vdW-DF3-opt2 gives kagome-staircase Ni3V2O8 (remark: in its own antiferromagnetic order) a magnetization M of 0.00 Bohr magnetons per atom.

revTPSS gives CsCl-type TmCd [Pm-3m] a ΔHf of -0.33 eV/atom.

rev-vdW-DF2, Reuss's bound, as under hydrostatic pressure predicts that crednerite CuMnO2 has a bulk modulus of 96 GPa. Experiment gives CuMnO2 (C2/m) a bulk modulus of 116 GPa (monoclinic distorted delafossite, powder, synchrotron XRD in diamond anvil cell).

DFT (PBEsol) gives Fe2GeO4 [Fd-3m] (remark: in its own antiferromagnetic order) a magnetization M of 0.00 Bohr magnetons per atom.

rVV10 predicts that CeSn3 [Pm-3m] has a second-order elastic constant C33 of 79.3 GPa, a second-order elastic constant C44 of 37.9 GPa and a second-order elastic constant C66 of 37.9 GPa.

G₀W₀@r2SCAN gives B1 RbBr (structure from r2SCAN with the rVV10 vdW correction) a calculated smallest valence-to-conduction band separation at the same k-point of 7.41 eV. As measured, it has a band gap of 7.5 eV (at an uncertain temperature).

r2SCAN0 predicts that Cu3N [Pm-3m] (remark: the highest polar mode's) has a zone-center TO phonon frequency of 684 cm⁻¹.

PBE+D3 predicts that Ca4GdO(BO3)3 [Cm] has a bulk modulus of 103 GPa.

r2SCANh gives rock-salt NaF [Fm-3m] a second-order elastic constant C33 of 121 GPa, a second-order elastic constant C44 of 29.4 GPa and a second-order elastic constant C66 of 29.4 GPa. In the lab, it shows a C44 of 28.22 GPa (NaCl type, single crystal, 300 K, adiabatic).

DFT (PBE) gives corundum-type Mg4Ta2O9 an atomic volume of 11.1 Å³/atom. In experiments on it, the volume is 10.82 Å³/atom (diffraction).

RPBE predicts that Cs2CO3 [P21/c] has a ΔHf of -1.62 eV/atom. Experiment gives Cs2CO3 (P21/c) a formation enthalpy of -1139.7 kJ/mol (298 K).

r2SCAN+D3 gives spinel CdCr2O4 [Fd-3m] (remark: without LO-TO splitting) an ω_max(Γ) of 697 cm⁻¹. When CdCr2O4 (Fd-3m) is measured, the highest zone-centre phonon is 647 cm⁻¹ (cubic spinel, single crystal, 290 K, Raman scattering).

DFT (r2SCAN) gives H4B2O4 [P21/c] a ΔHf of -1.42 eV/atom. In experiments on H4B2O4 (phase not stated), the formation enthalpy is -335.6 kcal/mol (single crystal, 298 K, reaction calorimetry).

PBEsol, harmonic, on the crystal relaxed again in that predicts that chalcopyrite ZnSnP2 has a top Γ-point phonon frequency ν_max with the long-range dipole-dipole (LO-TO) correction of 350 cm⁻¹.

BLYP gives columbite CoNb2O6 a Co spin magnetic moment ms of 2.47 μB.

DD-r2SCANH with spin-orbit coupling predicts that NaIn(TeO3)2 [Pbca] (r²SCAN-relaxed geometry) has a calculated energy band gap of 5.35 eV.

BLYP gives Ce2O3 [P-3m1] a calculated energy band gap of 0.00 eV. When Ce2O3 (P-3m1) is measured, the band gap is 2.4 eV.

r2SCANh gives rhombohedral SbI3 (structure from r2SCAN with the rVV10 vdW correction) a calculated smallest valence-to-conduction band separation at the same k-point of 2.72 eV. Measurements on SbI3 (R-3) find a band gap of 2.2 eV.

revPBE gives KPb2Cl5 [P21/c] a ΔHf of -1.36 eV/atom.

hybrid DFT (HSE06) predicts that gaspéite (NiCO3) has an atomic volume of 9.0 Å³/atom. In experiments on NiCO3 (R-3c), the volume is 8.98 Å³/atom (diffraction).

revPBE+D3 predicts that α-Bi2O3 [P21/c] has a longitudinal elastic wave velocity of 3.43 km/s, a transverse sound velocity of 1.87 km/s and a Debye temperature θD of 241 K. Experimentally, Bi2O3 (P21/c) has a Debye temperature of 316 K (α).

r2SCAN+D4 gives Ca5(BO3)3F [Cm] a ΔHf of -3.26 eV/atom.

r2SCAN+D4 predicts that Ca2N [R-3m] has a second-order elastic constant C33 of 59.0 GPa, a second-order elastic constant C44 of 3.4 GPa and a second-order elastic constant C66 of 39.3 GPa.

BLYP predicts that Sr(N3)2 [Fddd] (remark: of the electrons alone, at long wavelengths) has an optical index n of 1.67 and a Δn of 0.379.